Simulation summary

With DFT-PBEsol, we obtain for Ta2Zr3 [Fmmm, No. 69] (on the lattice of Ta2Nb3) (remark: without LO-TO splitting) an ω_max(Γ) of 180 cm-1.
With DFT (r2SCAN), we obtain for ZrPd2O6 [P-31m] (-1% uniaxial strain along [1-100]) (remark: without LO-TO splitting) an ω_max(Γ) of 731 cm-1.
Calculations on Nb2WMoC4 [Cm, No. 8] with DFT-PBEsol (remark: without LO-TO splitting) yield an ω_max(Γ) of 656 cm-1.
With DFT-PBEsol, we obtain for SrMgPd2Zn2 [P-3m1, No. 164] (remark: without LO-TO splitting) an ω_max(Γ) of 244 cm-1.
Calculations on PbSi3C3Sn [Pm, No. 6] (+1% biaxial strain in the (001) plane) with DFT-PBEsol (remark: without LO-TO splitting) yield an ω_max(Γ) of 830 cm-1.
Calculations on Cd2InBiO6 [R3, No. 146] with vdW-DF-cx (remark: without LO-TO splitting) yield an ω_max(Γ) of 565 cm-1.
Calculations on KTlO2 [P-3m1, No. 164] with PET-MAD-S 1.6 (machine-learned potential) (remark: without LO-TO splitting) yield an ω_max(Γ) of 427 cm-1.
With DFT-PBEsol, we obtain for Nb3Al5 [Cmmm, No. 65] (remark: without LO-TO splitting) an ω_max(Γ) of 350 cm-1.
Calculations on ordered Cd0.25Zn0.75Se [P3m1, No. 156] with DFT (r2SCAN) (remark: without LO-TO splitting) yield an ω_max(Γ) of 235 cm-1.
Calculations on AlSCl [P3m1, No. 156] (+0.5% uniaxial strain along [1-100]) with r2SCAN+D3(BJ) (remark: without LO-TO splitting) yield an ω_max(Γ) of 583 cm-1.
With r2SCAN+D3(BJ), we obtain for Al4Se4BrClI2 [P1, No. 1] (on the lattice of Al4Te4BrClI2) (remark: without LO-TO splitting) an ω_max(Γ) of 537 cm-1.
With DFT (r2SCAN), we obtain for indium(III) antimonide (InSb) [Cmcm, No. 63] (remark: doubtful: the k-mesh, or the interpolation on it, may be too coarse; without LO-TO splitting) an ω_max(Γ) of 160 cm-1. In the lab, InSb (F-43m) shows a highest zone-centre phonon of 184.8 cm⁻¹.
With EAM (force field), we obtain for Mo3Co [Cmmm, No. 65] (remark: doubtful: it relaxed to a cell whose proportions differ from the given one's by over 8%; without LO-TO splitting) an ω_max(Γ) of 281 cm-1.
Calculations on LaGeN2F [Cmcm, No. 63] (-2.4% uniaxial strain along [100], other dimensions held) with DFT-PBEsol (remark: without LO-TO splitting) yield an ω_max(Γ) of 960 cm-1.
With DFT (r2SCAN), we obtain for CaScLi2Ga2 [P-3m1] (+1.5% biaxial strain in the (0001) plane) (remark: without LO-TO splitting) an ω_max(Γ) of 388 cm-1.
With PET-OMat-S (machine-learned potential), we obtain for VNi2Si2 [P4/mbm, No. 127] (remark: without LO-TO splitting) an ω_max(Γ) of 419 cm-1.